lead beryllium oxide PbBe3O4 in P-62c, hexagonal, constrained to the BaBe3O4 lattice / PBE0@PBE / calculated smallest direct gap 5.288 eV
ordered Ge1.5Sn1.5N4 in Cc, monoclinic / PBE / calculated smallest direct gap 0.982 eV
ordered SnSe0.75S1.25 in Cm, monoclinic / r2SCAN+rVV10 / calculated smallest direct gap 1.394 eV [measured: SnSe0.75S1.25 (alloy, P-3m1): optical gap = 1.71 eV (300 K, piezoreflectance)]
wurtzite zinc sulfide in P63mc, hexagonal, uniaxial [11-20] strain of -3.6% / PBEsol+D3(BJ) / calculated smallest direct gap 2.376 eV [measured: unstrained ZnS (2H, P63mc): band gap = 3.91 eV (2 K, gap at Gamma)]
lanthanum bismuth aluminum oxide LaBi2AlO6 in R3, rhombohedral / PBEsol / calculated smallest direct gap 2.817 eV
Ge2As2Te5 in P-3m1, trigonal, (0001)-plane biaxial strain: +0.8% / HSE06@PBE / calculated smallest direct gap 0.572 eV
CTi2O6 in C2, monoclinic / LDA / calculated smallest direct gap 3.206 eV
BaHg2Si2Se7 in Pc, +3% biaxial strain in the (001) plane / PBE / calculated smallest direct gap 1.070 eV
Mg2AsCl in P3m1, trigonal / HSE06@PBE / calculated smallest direct gap 2.007 eV
BiTeCl in P63mc, +0.75% uniaxial strain along [0001] / HSEsol / calculated smallest direct gap 1.775 eV [measured: unstrained BiTeCl (polar hexagonal layered, P63mc): band gap = 0.7 eV (optical spectroscopy)]
ordered In0.75Sc0.25N in P-43m, cubic, constrained to the Y3ScN4 lattice / HSE06 / calculated smallest direct gap 1.441 eV
In2PI in R3m, rhombohedral, constrained to the In2PBr lattice / LDA / calculated smallest direct gap 1.032 eV